Calculated properties

MACE-MPA-0 (machine-learned potential) run on GaP, at 1 GPa finished: atomic volume = 20.6 A^3/atom [experimental value: GaP (F-43m) at ambient pressure: volume = 20.24 Å³/atom (diffraction)]
PBEsol run on bcc K (remark: doubtful) finished: atomic volume = 70.8 A^3/atom [experimental value: volume = 75.62 Å³/atom (diffraction)]
PBEsol run on Pd (Fm-3m), +1.5% biaxial strain in the (001) plane finished: atomic volume = 14.6 A^3/atom [experimental value: unstrained Pd (Fm-3m): volume = 14.75 Å³/atom (diffraction)]
PBEsol run on Pt5InP (P4/mmm, tetragonal) finished: atomic volume = 15.5 A^3/atom
PBEsol run on NbTaMo2 (Cmmm) finished: atomic volume = 16.3 A^3/atom
optB88-vdW run on Be (P6_3/mmc, hexagonal), +1.2% uniaxial strain along [0001] finished: atomic volume = 8.0 A^3/atom [experimental value: unstrained Be (P63/mmc): volume = 8.11 Å³/atom (diffraction)]
PBE run on YTaO4 (I4_1/amd, tetragonal) finished: atomic volume = 15.0 A^3/atom [experimental value: YTaO4 (P2/c): volume = 12.25 Å³/atom (diffraction)]
PET-OMat-S (machine-learned potential) run on ordered Al0.25In0.75P (P-43m, cubic) finished: atomic volume = 24.9 A^3/atom
PET-OMAD-S (machine-learned potential) run on ordered Na0.75Li0.25Br (Pm-3m, cubic) finished: atomic volume = 24.7 A^3/atom
r2SCAN+D4 run on beta-La finished: atomic volume = 36.7 A^3/atom [experimental value: volume = 37.13 Å³/atom (diffraction)]
PET-OMAD-S (machine-learned potential) run on ordered AlSb0.75As0.25 (P-43m, cubic) finished: atomic volume = 27.5 A^3/atom
PET-OMAD-S (machine-learned potential) run on BaSrNBr (P2/m, monoclinic) finished: atomic volume = 26.4 A^3/atom
PBEsol run on Mg3ZnTe4 (P-43m) finished: atomic volume = 31.9 A^3/atom
PBEsol run on Ru2AlSi (P4/mmm, tetragonal), 1 + 1 superlattice finished: atomic volume = 12.7 A^3/atom
PW91 run on TiRhAl2 (P4/mmm, tetragonal) finished: atomic volume = 15.1 A^3/atom
PBE run on TiW7 (Im-3m, cubic) finished: atomic volume = 16.1 A^3/atom
AM05 run on Nb3VN4 (P-6m2, hexagonal) finished: atomic volume = 9.9 A^3/atom
LDA run on SrCd2As2 (P-3m1, trigonal) finished: atomic volume = 24.1 A^3/atom
PBE+D3(BJ) run on ordered AlAs0.5Sb0.5 (P-4m2, tetragonal), +1.5% biaxial strain in the (001) plane finished: atomic volume = 26.2 A^3/atom
CHGNet 0.3.0 (machine-learned potential) run on LaNi2B2C (I4/mmm) finished: atomic volume = 11.8 A^3/atom
SCAN run on 1T-PdTe2 finished: atomic volume = 24.0 A^3/atom [experimental value: volume = 23.90 Å³/atom (113 K, diffraction)]
PBEsol run on YP6 (Pm-3m, cubic) finished: atomic volume = 24.7 A^3/atom
PBEsol run on InAlPAs (Pmm2, orthorhombic) finished: atomic volume = 24.0 A^3/atom
PBEsol run on zinc-blende BP (F-43m, cubic), +0.75% uniaxial strain along [111] finished: atomic volume = 11.6 A^3/atom [experimental value: unstrained BP (F-43m): volume = 11.68 Å³/atom (diffraction)]
PBE+D3(BJ) run on alpha-BeO finished: atomic volume = 6.9 A^3/atom [experimental value: volume = 6.90 Å³/atom (diffraction)]
r²SCAN run on cubic Ag2O, at 6 GPa finished: atomic volume = 16.8 A^3/atom [experimental value: Ag2O (Pn-3m) at ambient pressure: volume = 17.98 Å³/atom (diffraction)]
PET-OMAD-S (machine-learned potential) run on half-Heusler TiPtSn finished: atomic volume = 19.4 A^3/atom [experimental value: volume = 19.48 Å³/atom (diffraction)]
AM05 run on In (I4/mmm) finished: atomic volume = 26.0 A^3/atom [experimental value: volume = 26.02 Å³/atom (diffraction)]
PBEsol run on CdZn3O4 (P-43m) finished: atomic volume = 12.8 A^3/atom
PBEsol run on LiPb2Sn (Fm-3m, cubic) finished: atomic volume = 26.2 A^3/atom
r²SCAN run on O3-NaScO2 finished: atomic volume = 11.7 A^3/atom [experimental value: volume = 11.77 Å³/atom (diffraction)]
rigid-ion Morse (force field) run on CaO, at 8 GPa finished: atomic volume = 12.9 A^3/atom [experimental value: CaO (Fm-3m) at ambient pressure: volume = 13.92 Å³/atom (300 K, diffraction)]